Simulation summary

Within HSE06, WCo2 in Fd-3m, No. 227 (constrained to the TaCo2 lattice) is found to have a calculated band gap of 0.0 eV.

When unstrained Tl2SiSe3 (phase not stated) is measured, the band gap is 2.1 eV. Within r2SCAN, Tl2SiSe3 in P-1, No. 2 (-0.8% (001) biaxial strain) is found to have a calculated band gap of 1.8 eV.

Within HSE06, K3Cu3P2 in R-3m, No. 166 (P = 1 GPa) is found to have a calculated band gap of 2.1 eV.

Within LDA, InGa3Al2As6 in Pmm2, No. 25 is found to have a calculated band gap of 0.5 eV.

FePt2Hg in P4/mmm (on the lattice of FePt2Zn) was studied in PBEsol, where its calculated band gap equals 0.0 eV.

In the lab, unstrained PbSe (Fm-3m) shows a band gap of 0.27 eV (powder, diffuse reflectance). rock-salt PbSe in Fm-3m, No. 225 (strained +3.6% in shear between [001] and [110]) was studied in HSE06, where its calculated band gap equals 0.5 eV.

Experimentally, LuCo3B2 (P6/mmm) has a band gap of 0 eV (a metal, no gap). Within HSE12s, LuCo3B2 in P6/mmm is found to have a calculated band gap of 0.0 eV.

LiZn2GaS4 in I-42m, No. 121 (P = 10 GPa) was studied in r2SCAN0, where its calculated band gap equals 5.1 eV.

Within B1WC, Ag2Ga2TeS3 in C2, No. 5 is found to have a calculated band gap of 1.8 eV.

MgZn3Se4 in P-43m, No. 215 was studied in HSE06, where its calculated band gap equals 2.6 eV.

CuAg4In3 in P-6m2, No. 187 was studied in rVV10, where its calculated band gap equals 0.0 eV.

PbZrO3 in R-3c (on the lattice of BaZrO3) was studied in LDA, where its calculated band gap equals 2.6 eV.

Within HSE06, InGaS2 in C2/c, No. 15 is found to have a calculated band gap of 0.9 eV.

Within LDA, V3W5 in Im-3m (+1.5% biaxial strain in the (110) plane) is found to have a calculated band gap of 0.0 eV.

SnHfSiGeO7 in P1, No. 1 was studied in sX-LDA, where its calculated band gap equals 3.8 eV.

Within HSE06+D3(BJ), TaPtS3Se in Pm, No. 6 is found to have a calculated band gap of 0.0 eV.

PtSiS in Pca21, No. 29 (P = 10 GPa) was studied in r2SCAN0, where its calculated band gap equals 2.9 eV.

SbGa4As5 in R3m, No. 160 was studied in PBEsol, where its calculated band gap equals 0.0 eV.

In the lab, unstrained TeO3 (R-3c) shows a band gap of 3.1 eV (reanalysis of a published diffuse reflectance spectrum). Within HSE06, TeO3 in R-3c (+1.6% biaxial strain in the (10-10) plane) is found to have a calculated band gap of 2.7 eV.

Sc3In3GaN7 in R3m (-1% biaxial strain in the (0001) plane) was studied in HSE06, where its calculated band gap equals 1.6 eV.

Within HSE06, NaLiSeO4 in I-4, No. 82 is found to have a calculated band gap of 6.2 eV.

CrB4 in Immm, No. 71 (-0.8% axial strain in the [100] direction) was studied in LDA, where its calculated band gap equals 0.0 eV.

Within GW (G0W0@HSE06), TaMnCoAl in F-43m, No. 216 (P = 4.5 GPa) is found to have a calculated band gap of 0.7 eV.

BaZn2GaGe in I-4m2, No. 119 was studied in HSE06, where its calculated band gap equals 0.0 eV.

In the lab, BiTeI (P3m1) shows an optical gap of 0.45 eV (295 K, indirect edge, includes participating phonon energy, absorption edge). BiTeI in P3m1, No. 156 was studied in rVV10, where its calculated band gap equals 1.0 eV.

In experiments on BaO (Fm-3m), the band gap is 4.2 eV (single crystal). BaO in P63mc, No. 186 was studied in DD-RSH-CAM, where its calculated band gap equals 5.0 eV.

GdTaO4 in P2/c (+2% biaxial strain in the (001) plane) was studied in HSE06, where its calculated band gap equals 5.8 eV.

Within DD-r2SCANH+SOC, Ti4Pt4In2BiSb in I-4 (+4.5% uniaxial strain along [110], other dimensions held) is found to have a calculated band gap of 0.9 eV.

When PbS0.5Se0.5 (alloy, Fm-3m) is measured, the band gap is 0.33 eV (300 K). Pb2SSe in C2/m, No. 12 was studied in HSE12s, where its calculated band gap equals 0.7 eV.

Rb2AuI in P4/mmm, No. 123 was studied in PBEsol, where its calculated band gap equals 1.4 eV.

Within optB88-vdW, Ba2Zn in C2/m, No. 12 is found to have a calculated band gap of 0.0 eV.

Within DD-RSH-CAM, ScInN2 in P3m1 (at 4 GPa) is found to have a calculated band gap of 2.7 eV.